Formula & Space group & Case & Method & Remark & Result & measured \\
\hline
trigonal BeZnSe$_{2}$ & P3m1, trigonal & Br incorporated on the Se sublattice (next to 3 Be and 1 Zn), 1 in 18 & PBE+D3 & doubtful & total spin moment per cell 0.470 μ_B; maximum site-projected spin moment 0.049 μ_B & - \\
hexagonal HfRe$_{2}$(10$\bar{1}$0) surface & P6$_{3}$/mmc, hexagonal & 4.5 Å film & MACE-MPA-0 (machine-learned potential) & - & E$_{surf}$ 2.72 J/m² & - \\
tetragonal RbNaClI(110) surface & P4mm, tetragonal & 9.7 Å film & PET-OMat-S (machine-learned potential) & - & E$_{surf}$ 0.09 J/m² & - \\
tetragonal LiSc(110) surface & P4/mmm, tetragonal & 12.5 Å film & AM05 & - & E$_{surf}$ 1.00 J/m² & - \\
monoclinic scandium sesquioxide (Sc$_{2}$O$_{3}$) & C2/m, monoclinic & - & GGA-PBEsol & - & average volume per atom 11.9 Å³/atom & Sc2O3 (Ia-3): volume = 11.80 Å³/atom (diffraction) \\
metallic silver (Ag) & - & film, in (0001) orientation,, about 7 Å thick & WC & - & calculated E$_{g}$ 0.00 eV & - \\
NiAs-type chromium(II) telluride(10$\bar{1}$0) surface & P6$_{3}$/mmc, hexagonal & 3.6 Å film & GGA-PBE & - & DOS within ~0.2 eV of E$_{F}$ 0.354 states/eV per atom; spin polarization P close to the Fermi level 98.42 %; maximum site-projected spin moment 3.483 μ_B & - \\
monoclinic sodium metaantimonite (NaSbO$_{2}$) & C2/c, monoclinic & (110) surface, 9.2 Å film & SCAN & - & calculated E$_{g}$^dir 2.162 eV & - \\
orthorhombic HfPtSi(010) surface & Pnma, orthorhombic & 3.9 Å film & rev-vdW-DF2 & - & work function Φ 4.69 eV & - \\
rhombohedral ordered PbS$_{0.8}$Se$_{0.2}$(11$\bar{2}$0) surface & R$\bar{3}$m, rhombohedral & 4.2 Å film & GGA-PBE & - & VBM depth below vacuum 4.67 eV & - \\
Sb2SSeTe & R3m & isolated sheet, 3 monolayers & LAK & doubtful & VBM depth below vacuum 4.70 eV & - \\
triclinic Zn$_{6}$Se$_{3}$Te$_{2}$S & P1, triclinic & - & MACE-MPA-0 (machine-learned potential) & - & average volume per atom 22.7 Å³/atom & - \\
monoclinic zinc tin trioxide (ZnSnO$_{3}$) & C2/m, monoclinic & - & HSE06@PBE & - & calculated E$_{g}$ 2.35 eV & ZnSnO3 (R-3): optical gap = 3.7 eV (at an unstated temperature, by optical absorption) \\
orthorhombic TaWMo & Amm2, orthorhombic & - & r²SCAN & - & DOS within ~0.2 eV of E$_{F}$ 0.443 states/eV per atom & - \\
rhombohedral elemental bismuth(0001) surface & - & 7.7 Å film & DFT-LDA & - & nearest-neighbor distance averaged over all atoms 3.046 Å; slab thickness between the outermost nuclei 5.493 Å; shortest nearest-neighbor distance 3.046 Å & - \\
breithauptite (nickel monoantimonide) & - & (11$\bar{2}$0) surface, 3.9 Å film & CHGNet 0.3.0 (machine-learned potential) & - & E$_{surf}$ 0.72 J/m² & - \\
Nb2SeS3Br4 & Cm & - & SCAN & - & hole conductivity effective mass (directional harmonic mean) 1.808 m₀ & - \\
Fe$_{3}$Co & - & film, in (010) orientation,, about 8 Å thick ({110} on the underlying cubic axes) & DFT-LDA & - & total magnetic moment per atom 2.38 Bohr magnetons per atom & - \\
monoclinic ZrO2 & P21/c & (010) surface, 10.5 Å film & rev-vdW-DF2 & doubtful: it includes the strain energy of another functional's geometry & E$_{surf}$ 2.55 J/m² & ZrO2 (monoclinic, P21/c): mean surface energy = 2.9 J/m² (surface enthalpy, hydrated surface, averaged over facets, calorimetry on nanoparticles) \\
CoAgSn2 & Pmn21 & (010) surface, 20.7 Å film & GGA-PBE & - & DOS within ~0.2 eV of E$_{F}$ 0.602 states/eV per atom & - \\
orthorhombic Na$_{3}$LiCu$_{4}$O$_{4}$ & Imm2, orthorhombic & - & r²SCAN & doubtful & hole conductivity effective mass (directional harmonic mean) 3.125 m₀ & - \\
SnGe4CSi14 & P1 & - & GGA-PBE & - & empirically predicted hardness H$_{V}$ 9.089 GPa; speed of sound (longitudinal, polycrystalline) 7.019 km/s; polycrystalline shear wave velocity 4.254 km/s; Debye temperature (elastic) 512.8 K & - \\
RuNi & C2/m & (100) surface, 12.5 Å film & DFT-LDA & - & E$_{surf}$ 2.84 J/m² & - \\
B2 CoFe & Pm-3m & (110) surface, 9.9 Å film & r²SCAN & doubtful: it includes the strain energy of another functional's geometry & E$_{surf}$ 2.67 J/m² & - \\
rhombohedral ordered AlP$_{0.5}$As$_{0.5}$(11$\bar{2}$0) surface & R3m, rhombohedral & 5.9 Å film & GGA-PBE & - & electron affinity χ 5.17 eV & - \\
monoclinic Al$_{2}$Ga$_{2}$AsPSb$_{2}$ & Pm, monoclinic & neutral Al-on-Sb antisite (site 2 of 2), 32-atom cell & GGA-PBE & - & average outward displacement of the defect's nearest neighbors -0.121 Å; largest host-atom relaxation distance 0.200 Å & - \\
orthorhombic ordered Sn$_{0.5}$Si$_{0.5}$O$_{2}$(010) surface & Cmmm, orthorhombic & 9.7 Å film & GGA-PBEsol & - & VBM depth below vacuum 7.01 eV & - \\
cubic PaSO(110) surface & F$\bar{4}$3m, cubic & 6.3 Å film & r²SCAN & - & E$_{surf}$ 0.35 J/m² & - \\
Pb5Se3Te2 & C2/m & - & GLLB-SC & - & calculated E$_{g}$^dir 1.274 eV & - \\
hexagonal H$_{2}$CdO$_{2}$ & - & neutral vacancy on the O sublattice, under -1.6% of biaxial strain in the (0001) plane (on the ordered crystal's own axes), 45-atom cell, from the pure elements & PBE+D3(BJ) & - & E$_{form}$ 3.26 eV & - \\
orthorhombic Sc$_{2}$SnGeSb$_{2}$Te$_{8}$ & C222, orthorhombic & - & GGA-PBEsol & - & average distance from Sn to its 6 nearest neighbors 3.086 Å & - \\
tetragonal BaGa$_{2}$ & P4/nmm, tetragonal & Cd incorporated on the Ga sublattice (site 2 of 2), 1 in 16 & PET-OMAD-S (machine-learned potential) & - & ΔE$_{sub}$ 0.40 eV & - \\